First-principles data

With PBEsol, we obtain for InCuPI(11-20) in R3m (6.2 Å film) an E_vac − E_CBM of 4.1 eV. Measurements on GeSe (Pnma) find an electron affinity of 4.27 eV (ionisation energy less the band gap). Calculations on a 2D slab of alpha-GeSe (1 layer) with LDA yield an E_vac − E_CBM of 3.6 eV. Calculations on a sheet of NbMo2ReS8 in Pm (1 layer) with PBE+D3(BJ) yield an E_vac − E_CBM of 4.4 eV. Calculations on InAlO₃(11-20) in R3c (7.7 Å film) with WC yield an E_vac − E_CBM of 4.8 eV. With HSE06@PBE, we obtain for ordered In₀.₅Ga₀.₅N(0 1 0) in Cm (5.0 Å film) an E_vac − E_CBM of 4.5 eV. Calculations on a (110) slab of GaSb (about 13 Å thick, with As for the outermost Sb) with rSCAN yield an E_vac − E_CBM of 4.2 eV. Calculations on ordered In₀.₅Ga₀.₅P(11-20) in P3m1 (6.1 Å film) with HSE06@PBE yield an E_vac − E_CBM of 4.2 eV. Calculations on AlGa₂InSb₄(11-20) in P3m1 (8.8 Å film) with LDA yield an E_vac − E_CBM of 4.1 eV. Calculations on the (100) surface of BiNbTe4 in Pmn21 (5.7 Å film) with PBEsol yield an E_vac − E_CBM of 4.5 eV. With optB88-vdW, we obtain for the (100) surface of Si2CN4 in Aea2 (11.1 Å film) an E_vac − E_CBM of 3.1 eV. With LDA, we obtain for the (11-20) surface of Ga4AlP5 in R3m (5.7 Å film) an E_vac − E_CBM of 5.3 eV. Calculations on Sc₄YN₅(1 0 0) in C2/m (18.8 Å film) with PBE yield an E_vac − E_CBM of 3.5 eV. Calculations on a 2D slab of WAsBr (under +2% of biaxial strain in its plane) with HSE06 (remark: doubtful) yield an E_vac − E_CBM of 4.8 eV. In the lab, MgO (Fm-3m) shows an electron affinity of 1 eV. Calculations on the (001) surface of MgO in Fm-3m (12.7 Å film) with HSE06 yield an E_vac − E_CBM of 1.4 eV. With HSE03, we obtain for a Cl dopant on an I site (2-fold site) in a sheet of TeI (1 in 16) an E_vac − E_CBM of 4.5 eV. With PBE, we obtain for GaInAsSb(0 1 0) in Pmm2 (11.0 Å film) an E_vac − E_CBM of 4.2 eV.